{"compound": "Y2Ni3PCl", "space_group": "R3m", "method": "PBE", "a-axis lattice constant [Å]": 5.329, "c [Å]": 15.04, "volumetric mass density [g/cc]": 5.660, "mean nearest-neighbour (NN) spacing [Å]": 2.392, "shortest Y nearest-neighbour distance [Å]": 2.712, "first-shell Y bond distance (max.) [Å]": 3.183}
{"compound": "La4PbSb2", "space_group": "I-42d", "system": "+1.6% biaxial strain in the (001) plane", "method": "RPBE", "remark": "doubtful: the average over energy may be far from the value at the Fermi level itself, and can even change the other way", "density of states within about 0.4 eV of the Fermi energy [states/eV per atom]": 0.826}
{"compound": "triiron aluminide (Fe3Al)", "space_group": "Fm-3m", "experiment": "C12 = 131 GPa (sound velocities), C44 = 131.7 GPa, ordered moment = 1.46 μB (D03, for Fe, Fe1 site)", "method": "LDA", "single-crystal elastic constant C12 [GPa]": 184.4, "single-crystal elastic constant C44 [GPa]": 166.9, "highest spin moment of any atom [Bohr magnetons]": 2.378, "Hill-averaged Poisson ratio": 0.316}
{"compound": "Co2InGe", "space_group": "Fm-3m", "method": "PBE", "density of states within about 0.2 eV of the Fermi energy [states/eV per atom]": 0.437, "mean carrier speed at the Fermi energy [10⁵ m/s]": 4.647, "DOS spin polarization near E_F [%]": 17.01, "highest spin moment of any atom [Bohr magnetons]": 0.730}
{"compound": "HfWCN", "space_group": "R3m", "system": "at 5 GPa", "method": "PBE", "density of states within about 0.2 eV of the Fermi energy [states/eV per atom]": 0.308, "mean carrier speed at the Fermi energy [10⁵ m/s]": 6.601}
{"compound": "In2ClI", "space_group": "Amm2", "method": "rev-vdW-DF2", "formation energy per atom [eV/atom]": -0.81}
{"compound": "SrBi2O6", "space_group": "P-31m", "system": "-1.5% uniaxial strain along [0001]", "method": "PBEsol", "ε_s": 11.6}
{"compound": "Al2SeS", "space_group": "P-6m2", "system": "+0.8% biaxial strain in the (0001) plane", "method": "GLLB-SC", "calculated direct band gap [eV]": 3.390}